Computed values

r2SCAN gives hexagonal PdSe (palladium(II) selenide) [P6_3/mmc] a volume per atom of 18.4 Å3/atom. In experiments on PdSe (P42/mbc), the volume is 19.50 Å³/atom (153 K, diffraction).
PBE+U gives tetragonal Fe2CdF8 [I422] a volume per atom of 13.2 Å3/atom.
PBEsol gives monoclinic MoW2Ge2Si4 [C2/m] a volume per atom of 13.9 Å3/atom.
rigid-ion Morse (force field) gives tetragonal Zn2MgO3 [I-4m2] (biaxially strained by +1% in the (100) plane) a volume per atom of 11.9 Å3/atom.
PBEsol gives rhombohedral Al3In4P3As4 [R3m] (biaxially strained by -1% in the (0001) plane) a volume per atom of 24.3 Å3/atom.
PBE predicts that monoclinic In2B2N3As [Cm] (at p = 5 GPa) has a volume per atom of 12.5 Å3/atom.
PBEsol predicts that trigonal CdHg2Te3 [P3m1] has a volume per atom of 34.5 Å3/atom.
LDA gives MgZnO2 [P3m1] a volume per atom of 11.6 Å3/atom.
PBE gives AsSi2TaO8 [I-4m2] a volume per atom of 10.8 Å3/atom.
r2SCAN predicts that orthorhombic ordered Si0.5Ge0.5 [Pmma] has a volume per atom of 21.5 Å3/atom.
PBEsol predicts that monoclinic AlGaIn2N4 [Pm] has a volume per atom of 13.1 Å3/atom.
PBEsol predicts that tetragonal Pb2CuZr [P4/nmm] (biaxially strained by +1.2% in the (001) plane) has a volume per atom of 21.4 Å3/atom.
PET-OMAD-S (machine-learned potential) predicts that hexagonal NbTiN2 [P-6m2] (at p = 2 GPa) has a volume per atom of 9.8 Å3/atom.
PBE predicts that orthorhombic ordered Bi2S1.5Te1.5 [Immm] has a volume per atom of 29.9 Å3/atom.
PBEsol gives hexagonal WP (tungsten phosphide) [P-6m2] a volume per atom of 14.3 Å3/atom. In the lab, WP (Pnma) shows a volume of 14.39 Å³/atom (diffraction).
PET-OMAD-S (machine-learned potential) predicts that rhombohedral BiAs (bismuth arsenide) [R3m] has a volume per atom of 27.4 Å3/atom.
rev-vdW-DF2 predicts that SnWTe4 [P2/m] (at 4 GPa) has a volume per atom of 26.8 Å3/atom.
PBE gives tetragonal CoTi4Ge7 [I-4m2] a volume per atom of 15.8 Å3/atom.
PET-OMat-S (machine-learned potential) predicts that orthorhombic GaTlSeTe [Fmmm] has a volume per atom of 30.3 Å3/atom.
GFN1-xTB (tight binding) gives B2NP [Amm2] (at 1 GPa) a volume per atom of 11.7 Å3/atom.
r2SCAN gives HfSi3O8 [P2/m] a volume per atom of 8.9 Å3/atom.
PBEsol predicts that monoclinic ordered Sn0.4Si0.6 [Cm] has a volume per atom of 25.2 Å3/atom.
PET-OMat-S (machine-learned potential) predicts that trigonal Cd8S4Te3Se [P3m1] has a volume per atom of 30.3 Å3/atom.
AM05 gives InSn [C222] a volume per atom of 27.0 Å3/atom.
PBE predicts that Cd2SeSO8 [Amm2] (+0.8% biaxial strain in the (001) plane) has a volume per atom of 14.7 Å3/atom.
PBE+D3(BJ) predicts that trigonal NbSbBr [P3m1] (biaxially strained by +1% in the (0001) plane) has a volume per atom of 23.4 Å3/atom.
PBE gives monoclinic ZrCr2NbP4 [Pm] (at p = 6 GPa) a volume per atom of 15.2 Å3/atom.
LDA gives 1T-TiSe2 [P-3m1] (-1.6% biaxial strain in the (0001) plane) a volume per atom of 19.7 Å3/atom. In the lab, unstrained TiSe2 (P-3m1) shows a volume of 21.80 Å³/atom (diffraction).
PBEsol gives trigonal AlGa2N2Sb [P3m1] a volume per atom of 16.1 Å3/atom.
r2SCAN gives orthorhombic In7Au4Sb [Amm2] (uniaxial [010] strain of +3%) a volume per atom of 24.3 Å3/atom.
rev-vdW-DF2 gives monoclinic GaAgCl2Br2 [C2/m] a volume per atom of 24.6 Å3/atom.
SevenNet-l3i5 (machine-learned potential) gives HfRuSi [F-43m] a volume per atom of 18.2 Å3/atom.